hexagonal GaN, Co substituting for Ga, lowest formation energy configuration for each q | DFT-HSE06 (remark: not checked against measurements) | (0/-1) charge transition level above the VBM at -1.5% hydrostatic volume change 1.528 eV | (0/-1) charge transition level above the VBM at +1.5% hydrostatic volume change 1.450 eV | CTL (0/-1) referenced to the valence band edge, -2% in-plane biaxial strain on (001) 1.500 eV | CTL (0/-1) referenced to the valence band edge, +2% in-plane biaxial strain on (001) 1.328 eV | (0/-1) charge transition level above the VBM at -1% strain under uniaxial stress along [100], most favorable defect orientation 1.462 eV | (0/-1) charge transition level above the VBM at +1% strain under uniaxial stress along [100], most favorable defect orientation 1.453 eV
substitutional Ta on the Ti site at the 180° domain wall lying in the (100) plane of tetragonal PbTiO3, SrTiO3-clamped a and b axes, net charge +1 on the defect, crystal coordinates (0.5, 0.5, 0.5) in the non-polar parent cell, defect density on the wall 1 per 65 Å², wall moving as a whole flat front | HSE06 on r2SCAN+rVV10 geometries (remark: not checked against measurements; may not be converged with the cell's length) | activation energy for motion of an equal area of pristine domain wall 0.402 eV
freestanding (-101)-oriented monoclinic ZrO2 (P21/c) thin film with a thickness of 8 cation layers, each face with 3 extra O in peroxide form per 35 Å² surface cell | LDA on r2SCAN+rVV10 geometries (remark: not checked against measurements) | surface energy σ (mean of both faces, relative to the crystal and free O2 at 0 K) 1.63 J/m² | total energy referenced to the bulk monoclinic (P21/c) crystal and isolated O2 molecules at T = 0 K 450.8 meV per cation | ΔE per O added as peroxide (from bare film + O2, ΔE < 0 favourable) 0.086 eV | absolute vacuum-level difference between the two surfaces 0.00 eV
rs-GaN with 18.8% Hf and 6.25% charge-compensating vacancies on the cation sites, σ = 0, single SQS configuration, Ga36Hf9N48 | r2SCAN+rVV10 (remark: this method missed its lab check) | E − Ewz 418.4 meV per formula unit
gaseous BMe2(NCO)⁺, doublet, cation of: (isocyanato)dimethylborane | ωB97X-D3(BJ) | zero-point vibrational energy (ZPVE) 2.411 eV
gaseous WPhCl5⁺, doublet, cation of: pentachloro(phenyl)tungsten | ωB97X-D3(BJ) | lowest Hirshfeld atomic spin density among the Cl atoms 0.01 | most positive spin population of an individual chlorine atom from Hirshfeld analysis 0.23
substitutional W at a site 4.6 Å below the Pt(111) surface | rev-vdW-DF2 (remark: this method missed its lab check on pure metals; run without spin, though it may be magnetic) | W_Pt defect formation energy with chemical potentials from solid W and solid Pt -1.92 eV
amorphous Hf2Si2O5N2, reaction Hf-N + H2O → Hf-OH + H-N of one molecule with one Hf-N bond, at one 2.12 Å bond picked as typical, with the attacked Hf bonded to 3 O and 2 N, and the leaving N to 1 Si and 2 Hf at angles of 99° and 135° to the bond, at the transition state | r2SCAN+rVV10 (remark: a learned potential made the glass; the attacked bond doesn't fully break) | imaginary frequency ν‡ with the rest of the glass network frozen 600 cm-1 | distance between the attacked Hf and the leaving N 2.32 angstrom | Hf–O distance (attacked atom to the molecule's O) 2.20 angstrom | O(molecule)–H(transferred) distance 1.18 angstrom | distance between the leaving N and the transferred H 1.29 angstrom
InGaZnO4 quenched into the amorphous state at 3 K ps⁻¹, O atom (bonded to 1 In, 1 Ga and 2 Zn at 1.84 to 2.20 Å), melt-quench model no. 5, without defects | DFT-r2SCAN (remark: such values missed their lab check; a learned potential made the glass) | oxygen-17 quadrupolar coupling C_Q -2.14 MHz | ηQ 0.19
wurtzite GaN with Ca on 8.33% of the cation sites and Zr on 8.33% of the cation sites, (0001) film at +2% biaxial strain, one quasi-random Ga40Ca4Zr4N48 cell | r2SCAN+rVV10 | crystal density 5.574 g/cc | effective polar phonon frequency (⊥ c) 496 cm-1 | effective frequency of polar phonons polarised along c 451 cm-1
amorphous InGaO_x (In/Ga = 3/1), In atom (neighbours O at 2.11, 2.13, 2.24, 2.43, 2.63 and 2.63 Å; nearest metal Ga at 2.96 Å; 1.92 Å from the defect) with the most spin in its sphere at an O vacancy (charge +1; the missing O was bonded to 3 In and 1 Ga; nearest metals Ga at 1.7 Å, In at 1.9 Å, In at 2.4 Å, In at 3.2 Å and Ga at 3.4 Å) | LAK on r2SCAN geometries (remark: not checked against measurements; a learned potential made the glass; it may ionize in a larger cell; the isotropic part lacks core polarization; this form is never the stable one in HSE06) | ¹¹⁵In hyperfine tensor average (Axx + Ayy + Azz)/3 2774 MHz | smallest-magnitude principal value of the ¹¹⁵In hyperfine tensor 2707 MHz | principal value of A(¹¹⁵In) with the second-largest magnitude 2710 MHz | principal value of A(¹¹⁵In) with the largest magnitude 2907 MHz
loss of OH from InCl(OH)2 to give InCl(OH) in the gas phase | B2GP-PLYP-D3(BJ)//ωB97X-D3(BJ) (remark: not checked against measurements) | D_0 3.47 eV
AlN [P63mc], ordered alloy with Sc on 1 of 6 Al sites, wurtzite structure, neutral Al5ScN6 cell of symmetry P31m, in shear on (10-10) along [-12-10], other stresses relaxed | DFT-r2SCAN | relative volume change at 21% shear strain -2.3 % | relative volume change at 22.3% shear strain -2.6 % | relative volume change at 24.5% shear strain -3.4 % | relative volume change at 28% shear strain -4.8 %
CaHfO3 with the perovskite structure, Pnma phase, (110) film biaxially strained by -2% | DFT-PBEsol (remark: not checked against measurements) | strain energy relative to the unstrained cell 23.0 meV per formula unit | mean in-plane stress (positive for tension) -4.0 GPa
amorphous In-Zn oxide (In:Zn = 5:1), Zn atom (bonded to 4 O; 3.27 Å from the defect) at interstitial H (charge -1; as H on metal; nearest metals In at 1.9 Å, In at 2.0 Å, In at 2.2 Å, In at 3.2 Å and Zn at 3.3 Å) | LAK on r2SCAN geometries (remark: such values missed their lab check; a learned potential made the glass; usually not the lowest form at this charge) | ⁶⁷Zn quadrupolar coupling constant C_Q -15.8 MHz
oxygen vacancy in TaN(001)/a-Al2O3/TaN(001) stack with 4.8 extra O atoms per nm², in a-Al2O3, 5.7 Å from the outermost atomic plane of the electrode at interface 2, coordinated by 3 Al, 8.0×10¹³ cm⁻² | LAK (remark: one site in one model) | charge state of the defect when the electrode sets the Fermi level 0.00 e
diamond cubic Si [Fd-3m], Au on Si's site, in its lowest form at each charge | DD-r2SCAN (remark: the spin is unsure) | (0/1-) acceptor level above the valence band 0.62 eV | rate of change with pressure of ET − EV for the (0/-1) level -2 meV/GPa | pressure coefficient of the energy separation from the (0/-1) level up to the CBM -15 meV/GPa; vs measured: Si (Fd-3m): defect level above the valence band = 0.58 eV (for Au, 300 K, acceptor)
B2 IrAl [Pm-3m] | r2SCAN+rVV10//rev-vdW-DF2 in VASP | formation energy per atom -1.03 eV/atom; vs measured: formation enthalpy = -185 kJ/mol (give or take 0.018, by direct synthesis calorimetry)
beta-Si3N4 [P6_3/m, #176], C–P defect pair (C_{Si}–P_{Si}), charge 0, spin 1/2, about C1 symmetry, nucleus: N with 1 C at 1.44 Å and 2 Si at 1.75 to 1.76 Å, 1.44 Å from the atom with the most spin | DFT-HSE06 | principal component of A(¹⁴N) with the smallest absolute value 3.59 MHz | ¹⁴N HFC principal value Aii (second largest in magnitude) -6.08 MHz | principal ¹⁴N hyperfine coupling constant of largest magnitude -6.42 MHz | core contribution to A_iso(¹⁴N) -2.04 MHz
breaking of the Al–N bond in the AlN model compound Al(OH)2(H2O)-NHAl(OH)2(H2O) by ethanoic acid under aqueous conditions, 3 additional explicit waters, etchant concentration 1 mol/L, via initial coordination of the entering group to the metal | ωB97M-V/SMD//B3LYP-D4 (remark: this method missed its lab check; includes the metal's uptake of water; the metal may hold too few waters; forms with a further bridge, which can be much lower, were left out) | relative electronic energy of the pre-reactive complex (separated reactants set to zero) -75.4 kJ/mol | TS1 electronic energy relative to the free reactants (Al-O bond forms) -58.1 kJ/mol | electronic energy of the uncleaved intermediate with a new non-water group attached to the metal, relative to the sum of the isolated reactant energies -103.3 kJ/mol | E_elec(TS2, Al–N breaking and H transfer) − E_elec(separated reactants) -45.9 kJ/mol | electronic energy of the product complex relative to the isolated reactants -118.4 kJ/mol
amorphous GaZnO_x (Ga/Zn = 1/1), Zn atom (bonded to 4 O; 3.70 Å from the defect) at an O vacancy holding one H (charge +1; as H on metal; the missing O was bonded to 2 Ga and 1 Zn; nearest metals Zn at 1.9 Å, Ga at 2.1 Å, Ga at 2.2 Å, Ga at 3.2 Å and Zn at 3.2 Å) | LAK on r2SCAN geometries (remark: such values missed their lab check; a learned potential made the glass) | ⁶⁷Zn quadrupolar coupling constant C_Q 23.3 MHz
hydroxylated (101) surface of α-cristobalite SiO2, 4.9 OH nm⁻², all single silanols, reaction O-SiH(NMe2)2* + H2O → O-SiH(NMe2)(OH)* + HNMe2 (co-reactant's ligand exchange; following O-H* + SiH(NMe2)3 → O-SiH(NMe2)2* + HNMe2; the grafted Si is bonded to one O of the surface), surface cell area 1.63 nm² | r2SCAN+rVV10 (remark: not checked against measurements; other bonds change too) | energy change on going from the separated reactants to the separated products -0.43 eV
diamond-cubic Ge, vacancy, lowest formation energy configuration for each q | DFT-HSE06 (remark: the spin is unsure; a charge isn't stable at this strain) | change in defect formation energy at -2% biaxial strain in the (001) plane, most favorable orientation, charge state -1, Fermi level at the VBM -365 meV
gas-phase dissociative ionization e⁻ + Mo(allyl)(CO)2 → Mo(allyl)(CO)⁺ + CO + 2 e⁻ | B2GP-PLYP-D3(BJ)//ωB97X-D3(BJ) (remark: not checked against measurements; a ground state's spin is unsure) | thermochemical threshold at 0 K 8.59 eV
substitutional Br at a site 5.4 Å below the Cu(100) surface | rev-vdW-DF2 | z(Br) − z(top atoms of clean surface) -5.26 angstrom | deviation of the bromine atom from the regular lattice position 0.09 angstrom | d_min(Br–Cu) 2.61 angstrom | QTAIM charge of Br -0.38 e | greatest distance moved by a host atom 0.22 angstrom
post-reaction complex of the ligand exchange TiF4 + AlH(CH3)2 → TiHF3 + Al(CH3)2F in the gas phase, spin multiplicity 1 | ωB97M-V//ωB97X-D3(BJ) (remark: not checked against measurements) | relative enthalpy at 298 K (vs. separated reactants) -122.5 kJ/mol
sinoite (Si2N2O), antisite N on the O sublattice, charge 0, spin 1/2, about Cs symmetry, nucleus: Si with 1 O at 1.62 Å and 3 N at 1.72 to 1.73 Å, 3.87 Å from the atom with the most spin, mean of 2 alike | DD-PBE0 on HSE06 geometries (remark: the isotropic part lacks core polarization) | A_iso(²⁹Si) 1.23 MHz | ²⁹Si anisotropic hyperfine parameter b (with A∥ = a + 2b) -0.30 MHz
OH-terminated a-MoO3 (4.1 OH/nm²) as a model for molybdenum native oxide, reaction O-H* + HfCp(NMe2)3 → O-Hf(C5H5)(NMe2)2* + HNMe2 (HfCp(NMe2)3 = (cyclopentadienyl)tris(dimethylamido)hafnium), 1.46 nm² surface unit cell, gas-phase pressure of 10 Pa | transition-state theory on HSE06-D3(BJ)//r2SCAN+rVV10 (remark: r2SCAN+rVV10 missed its lab check on sticking probabilities; an upper limit; its electronic state is in doubt; no saddle was found; one patch of a glass that a learned potential made) | base-10 logarithm of the reactive sticking coefficient, 250 °C 0.0
4H-SiC (P63mc) with P on 2.78% of the C sites (1.3×10²¹ cm⁻³), periodic array of neutral dopants, site beside 4 Si (hexagonal), at the undoped r2SCAN lattice, site symmetry 3m, no spin-orbit coupling | LAK on r2SCAN geometries (remark: not checked against measurements; another form is close in energy, and other methods may prefer it) | rms electron–defect scattering matrix element of the dopant multiplied by supercell volume Ω, for q = 0.79 Å⁻¹ at 0.40 eV from the conduction band edge 56 eV Å³
rupture of the silicon–oxygen bond of the low-k organosilicate model compound Si(CH3)2(OH)-OH by HF in an aqueous medium, explicit solvation by 3 further H2O, 1 mol dm⁻³ etchant, by an associative mechanism | ωB97M-V/SMD//B3LYP-D4 (remark: this method missed its lab check; in ωB97M-V/SMD it lies below a neighboring minimum, so is no barrier from that side) | ΔG_TS2 (Si-O breaking + 2 H transfers, T = 25 °C, relative to the free reactants) 79.2 kJ/mol
gas-phase reaction CH3CH2SH + Si(OCH3)(OSiH3)3 → Si(OH)(OSiH3)3 + CH3CH2SCH3, second reactant: a molecular model of a methoxy group; surface modeled: silica | ωB97X-D3(BJ) | H–S bond distance (reacting bond, first reactant) 1.34 angstrom | Mayer's bond order for the reacting hydrogen-sulfur bond in the first-listed reactant 0.97 | bond distance d(C–O) (reactant 2, reacting bond) 1.42 angstrom | Mayer bond index for the C-O bond that reacts in the second reactant 0.87 | Hirshfeld charge on C in the second reactant -0.02 e
C absorbed interstitially just under the Si-terminated TaSi2(10-12) surface, 1.0 C atoms/nm², lowest-energy site within 2.15 Å below the surface | rev-vdW-DF2 | lowest of the three vibrational frequencies of C (host atoms fixed) 336 cm-1 | middle of three vibrational eigenfrequencies with only the C atom free to move 478 cm-1 | C local vibrational mode (LVM) frequency, highest of three, host frozen 805 cm-1